Computed values

We ran PET-OMat-S (machine-learned potential) on FeMnRh₂ in Fm-3m, cubic and found that its mean atomic volume is 13.9 Å^3/atom. We ran r2SCAN+D3(BJ) on BCT-OZn and found that its mean atomic volume is 12.2 Å^3/atom. As measured, OZn (P63mc) has a volume of 11.90 Å³/atom (293 K, diffraction). When AlInS₄Zn in R3m, rhombohedral is calculated with PET-MAD-S 1.6 (machine-learned potential), the mean atomic volume is 20.4 Å^3/atom. When ordered Si₀.₇₅Ge₀.₂₅O₂ in C2/m, monoclinic is calculated with MACE-MPA-0+D3(BJ) (machine-learned potential), the mean atomic volume is 8.3 Å^3/atom.